WCo₃Ni₄ in #139, Pd_Co (next to 4 Co and 8 Ni), 1 of 12 replaced by r2SCAN -> a-axis length 3.504 angstrom, cell length c 14.77 angstrom, average distance from the dopant site to its 12 nearest neighbors 2.564 angstrom, atomic volume change ΔΩ/Ω_0 1.294 %
TlGe₃SbTe₅ in #8, Bi_Te (site 3 of 5), 1 of 15 replaced by r2SCAN -> a-axis length 7.409 angstrom, unit-cell edge length b 4.248 angstrom, cell length c 19.38 angstrom, average distance from the dopant site to its 6 nearest neighbors 3.045 angstrom, atomic volume change ΔΩ/Ω_0 -0.034 %
BaGa in #194 by r2SCAN -> a-axis length 5.712 angstrom, cell length c 5.119 angstrom, mass density 4.754 g/cm3, mean nearest-neighbour (NN) spacing 3.048 angstrom, minimum interatomic distance 2.559 angstrom
Na₂Ga₂O₂SSe in #6 by HSE06 -> a-axis length 5.659 angstrom, unit-cell edge length b 3.748 angstrom, cell length c 7.295 angstrom
ZnAl in P4/nmm by r2SCAN -> a-axis length 2.803 angstrom, cell length c 7.721 angstrom
Ta₅Ru₆Pt in #12 by r2SCAN -> a-axis length 8.049 angstrom, unit-cell edge length b 12.77 angstrom, cell length c 4.285 angstrom
Rh₂Sn in #62 by r2SCAN -> a-axis length 5.548 angstrom, unit-cell edge length b 4.223 angstrom, cell length c 8.052 angstrom, mass density 11.43 g/cm3, mean nearest-neighbour (NN) spacing 2.655 angstrom, minimum interatomic distance 2.643 angstrom; vs measured: a = 5.52, b = 4.221, c = 8.209 Å (diffraction, on the paper's own axes)
Fe₆CoSi in #123, Sb_Si, 1 of 4 replaced by PBEsol -> a-axis length 3.977 angstrom, cell length c 5.598 angstrom, average distance from the dopant site to its 8 nearest neighbors 2.514 angstrom, atomic volume change ΔΩ/Ω_0 2.687 %
La₂RuNi₃Si₄ in #115 by r2SCAN -> a-axis length 4.064 angstrom, cell length c 9.917 angstrom
A15 Nb₃Ir, Rh_Nb, 1 of 24 replaced by r2SCAN -> a-axis length 5.135 angstrom, average distance from the dopant site to its 14 nearest neighbors 2.972 angstrom, atomic volume change ΔΩ/Ω_0 -0.899 %
Fe11RuSi2 in R3m, far pair by r2SCAN -> a-axis length 8.097 angstrom, cell length c 17.36 angstrom, d_min(Ru–Ru) 4.745 angstrom
Sr₂LaInTe₄ in #10, I_Te (next to 2 In, 1 La and 3 Sr), 1 of 16 replaced by r2SCAN -> a-axis length 8.052 angstrom, unit-cell edge length b 4.703 angstrom, cell length c 8.331 angstrom, average distance from the dopant site to its 6 nearest neighbors 3.479 angstrom, atomic volume change ΔΩ/Ω_0 0.040 %
MgGe₂I₆ in #12 by r2SCAN+rVV10 -> a-axis length 18.40 angstrom, unit-cell edge length b 4.199 angstrom, cell length c 8.467 angstrom, mass density 4.864 g/cm3, mean nearest-neighbour (NN) spacing 2.958 angstrom, interaxial angle β in the conventional cell 103.6 deg
ordered W₀.₇₅Mo₀.₂₅O₃ in #25, Nb_W (site 2 of 2), 1 of 6 replaced by r2SCAN -> a-axis length 5.340 angstrom, unit-cell edge length b 10.66 angstrom, cell length c 3.989 angstrom, average distance from the dopant site to its 5 nearest neighbors 1.930 angstrom, atomic volume change ΔΩ/Ω_0 1.150 %
LaScZn2 in P4/mmm by r2SCAN -> a-axis length 3.490 angstrom, cell length c 7.260 angstrom
Ti5Si3 in P63/mcm, C substituting for Si, 8.33% C by r2SCAN -> a-axis length 7.384 angstrom, cell length c 5.089 angstrom, average distance from the dopant site to its 11 nearest neighbors 2.637 angstrom, atomic volume change ΔΩ/Ω_0 -2.258 %
Co₃PdNi₄ in #6, Fe_Co (next to 6 Co, 5 Ni and 1 Pd), 1 of 12 replaced by PBEsol -> a-axis length 4.314 angstrom, unit-cell edge length b 2.515 angstrom, cell length c 8.145 angstrom, average distance from the dopant site to its 12 nearest neighbors 2.508 angstrom, atomic volume change ΔΩ/Ω_0 0.220 %
V₄FeGe₃ in #15, Os_Fe, 1 of 4 replaced by r2SCAN (remark: doubtful) -> a-axis length 10.64 angstrom, unit-cell edge length b 9.481 angstrom, cell length c 4.815 angstrom
ZnGa₄GeN₆ in #8, Sn_Ga (site 1 of 2), 1 of 12 replaced by r2SCAN -> a-axis length 5.569 angstrom, unit-cell edge length b 9.653 angstrom, cell length c 5.226 angstrom, average distance from the dopant site to its 4 nearest neighbors 2.113 angstrom, atomic volume change ΔΩ/Ω_0 2.743 %
ScGe2 in Cmcm, Al substituting for Ge (next to 2 Ge and 6 Sc), 1 in 36 by r2SCAN -> a-axis length 3.873 angstrom, unit-cell edge length b 15.04 angstrom, cell length c 3.795 angstrom, average distance from the dopant site to its 8 nearest neighbors 2.831 angstrom, atomic volume change ΔΩ/Ω_0 0.185 %
BaGa4O7 in Pmn21, Ge substituting for Ga (site 2 of 2), 1 in 16 by r2SCAN -> a-axis length 13.16 angstrom, unit-cell edge length b 5.263 angstrom, cell length c 5.005 angstrom, average distance from the dopant site to its 4 nearest neighbors 1.783 angstrom, atomic volume change ΔΩ/Ω_0 1.298 %
SrAgBiSe3 in P21/m, Sn substituting for Bi, 1 in 4 by r2SCAN -> a-axis length 8.612 angstrom, unit-cell edge length b 4.226 angstrom, cell length c 9.272 angstrom, average distance from the dopant site to its 6 nearest neighbors 2.902 angstrom, atomic volume change ΔΩ/Ω_0 -0.775 %
Nb₇Mo in #139 by r2SCAN -> a-axis length 4.631 angstrom, cell length c 13.18 angstrom, mass density 8.771 g/cm3, mean nearest-neighbour (NN) spacing 2.830 angstrom, minimum interatomic distance 2.822 angstrom
Rb₂TlBr₃ in #71 by HSE06 -> a-axis length 4.880 angstrom, unit-cell edge length b 6.888 angstrom, cell length c 14.63 angstrom, mass density 4.154 g/cm3, mean nearest-neighbour (NN) spacing 3.425 angstrom, minimum interatomic distance 3.405 angstrom
SrCd₂As₂ in #164, Li_Cd, 1 of 12 replaced by r2SCAN -> a-axis length 4.466 angstrom, cell length c 7.451 angstrom, average distance from the dopant site to its 4 nearest neighbors 2.716 angstrom, atomic volume change ΔΩ/Ω_0 -0.812 %
RbK2TeH in P4/mmm by HSE06 -> a-axis length 5.424 angstrom, cell length c 5.528 angstrom
hcp Ca in #194 by r2SCAN -> a-axis length 3.933 angstrom, cell length c 6.487 angstrom, mass density 1.532 g/cm3, mean nearest-neighbour (NN) spacing 3.933 angstrom, minimum interatomic distance 3.933 angstrom; vs measured: a = 3.98, c = 6.52 Å (hcp, above 450 C); Ca (Fm-3m): density 1.56 g/cm³ (293 K)
SrPd₂SnAs in #67, Si_As, 1 of 6 replaced by r2SCAN -> a-axis length 6.517 angstrom, unit-cell edge length b 6.585 angstrom, cell length c 10.14 angstrom, average distance from the dopant site to its 4 nearest neighbors 2.425 angstrom, atomic volume change ΔΩ/Ω_0 -0.670 %
ordered In₀.₄Ga₀.₆Sb in #22, S_Sb (next to 4 Ga and 2 Sb), 1 of 15 replaced by r2SCAN -> a-axis length 3.188 angstrom, unit-cell edge length b 7.888 angstrom, cell length c 39.62 angstrom, average distance from the dopant site to its 6 nearest neighbors 2.852 angstrom, atomic volume change ΔΩ/Ω_0 -0.810 %
CaCo2In9 in P6/mmm by r2SCAN -> a-axis length 8.699 angstrom, cell length c 4.170 angstrom
MgAgAs-type TiPtGe, Pd_Ge, 1 of 8 replaced by r2SCAN -> a-axis length 5.963 angstrom, average distance from the dopant site to its 4 nearest neighbors 2.677 angstrom, atomic volume change ΔΩ/Ω_0 0.787 %
cubic perovskite SrFeO₃, K_Sr, 1 of 8 replaced by r2SCAN -> a-axis length 3.819 angstrom, average distance from the dopant site to its 12 nearest neighbors 2.746 angstrom, atomic volume change ΔΩ/Ω_0 -0.508 %